Computed values

Formula	Symmetry	Case	Functional	Remark	Volume [Å³ per atom]	expt.
TaTi₆	#139	-	HSE06	-	17.5	-
Ta₂W₃Ni	#5	under 8 GPa	EAM (force field)	doubtful: it relaxed to a cell whose proportions differ from the given one's by over 8%	15.3	-
Y₃Sb₂Te	#164	-	PBEsol	-	28.5	-
B₅PAs₃Sb	#160	+2% (101̄0) biaxial strain	GFN1-xTB (tight binding)	-	13.9	-
VFeCo₆	#187	-	PBEsol	doubtful	10.5	-
Cd5HgSe4Te2	P3m1	-	PBEsol	-	30.3	-
BaSr₂MgTe₄	#74	-	PBEsol	-	35.3	-
IrPt2PdSi4	Pm	-	PET-OMAD-S (machine-learned potential)	-	14.6	-
CuGa3As2Se2	P-4m2	-	rev-vdW-DF2	-	22.8	-
InGa₃BAs₅	#160	under 8 GPa	mBEEF	-	20.2	-
Na2MgZnF6	R3	-	SevenNet-0 (machine-learned potential)	-	12.5	-
MoW₅Ir₄Ni₂	#8	-2.4% (001) biaxial strain	PET-OMAD-S (machine-learned potential)	-	14.0	-
In₂Sn₇	#162	-	MACE-MPA-0 (machine-learned potential)	-	27.5	-
MgNbCu₄	#216	-	PBEsol	-	13.6	-
TaWMo4RhIr	Pmm2	-	MACE-MPA-0 (machine-learned potential)	-	15.6	-
Co₄PtAl₅	#123	+0.8% (001) biaxial strain	PBEsol	-	12.0	-
MgCa	#221	-	PBEsol	-	30.3	-
InSb₃S₂Te₄	#6	+1% (001) biaxial strain	rev-vdW-DF2	-	30.1	-
B5P2NSb2	R3m	-	PBEsol	-	13.0	-
alpha-cristobalite SiO2	P41212	-	r2SCAN	-	14.4	volume = 14.27 Å³/atom (diffraction)
MgY₂Zn₂Cd₂	#2	P1̄-type order, 43% pairs of dissimilar atoms	r2SCAN	-	22.1	-
Sr₃Al₂Ge₂	#71	-1.5% (100) biaxial strain	r2SCAN	-	27.6	-
LuCu₂O₄	#88	+2% uniaxial strain parallel to [001]	SevenNet-l3i5 (machine-learned potential)	-	10.8	-
Ti2ZrSe5Te	P3m1	+1.5% biaxial strain in the (0001) plane	rev-vdW-DF2	-	24.0	-
C7H10O5	P1	at 3 GPa	rVV10	-	7.3	C7H10O5 (P1) at ambient pressure: volume = 8.71 Å³/atom (100 K, diffraction)
Zn4STe3	R3m	-	r2SCAN	-	26.2	-
Au₇Mn₂	#162	-	PBEsol	not the ground state	16.5	-
CoNiP	#129	-1.5% (100) biaxial strain	PBEsol	-	10.4	-
Hf₄Pt₄TlInSb₂	#82	-	PBEsol	-	21.0	-
WSi8	I4/mmm	-	HSEsol	-	13.6	-
KYO₂	#194	under 10 GPa	PBEsol	-	14.3	-
CoMn	#156	-	CHGNet 0.3.0 (machine-learned potential)	-	10.6	-